Crystal  Symmetry  Case  experiment  Functional  Remark  Result
Ge2SbScSe5  -  atomically thin sheet, two layers, parallel, Se over Sb  -  DFT-LDA  -  interlayer binding energy Eb of the two sheets 0.201 J/m2
rhombohedral WTeO6  R32  2 + 2 superlattice  -  DFT (PBEsol)  -  Debye temperature ΘD from the average sound velocity 530.5 K
hexagonal TaVC2 (tantalum vanadium carbide)  P-6m2  -  -  DFT (PBE)  -  atomic volume 10.5 Å³/atom
BiSbSe3  -  sheet, two layers, parallel, Se over Sb  -  HSE06 hybrid DFT  -  theoretical smallest direct gap 0.939 eV
PdAuCu2Sn4  P2/m  1 + 1 superlattice  -  DFT (PBE)  -  atomic volume 20.8 Å³/atom
hexagonal La2O3  P-3m1  -  La2O3 (Ia-3): volume 18.62 Å³/atom (diffraction)  DFT (PBEsol)  -  atomic volume 15.9 Å³/atom
orthorhombic CdHgS2 (cadmium mercury sulfide)  Pmc21  1 + 1 superlattice  -  r2SCAN meta-GGA  -  me* 0.08 m_e
tetragonal Fe-Ni-Pt compound Fe6NiPt  P4/mmm  1 + 1 superlattice  -  rSCAN  -  net magnetization 2.27 μB per atom
monoclinic In2GaAlAs4 (indium gallium aluminum arsenide)  Cm  -  -  PBE0  -  theoretical bandgap energy 1.58 eV
hexagonal HCaOCl  P63mc  -  -  r2SCAN meta-GGA  -  atomic volume 15.9 Å³/atom
tetragonal GaBIn2P4  P-4m2  2 + 2 superlattice  -  DFT (PBE)  doubtful  me* 0.15 m_e
monoclinic Zn4Se2TeS  Pm  2 + 2 superlattice  -  optB88-vdW  -  ΔEf -0.61 eV/atom
WS2 (tungsten sulfide)  -  atomically thin sheet, two layers, parallel, S over S  -  MACE-MPA-0+D3(BJ) (machine-learned potential)  -  interlayer binding energy Eb of the two sheets 0.336 J/m2
CuAu-ordered GaInSb2  -  -  -  DFT (PBE)  -  ΔEf -0.13 eV/atom
tetragonal Nb-In-Pt compound Nb6InPt  P-4m2  2 + 2 superlattice  -  DFT-LDA  -  density of states N(E) averaged over approximately EF ± 0.4 eV 1.050 states/eV per atom
trigonal BiLaTe2F2  P3m1  1 + 1 superlattice  -  DFT (PBEsol)  -  ΔEf -1.79 eV/atom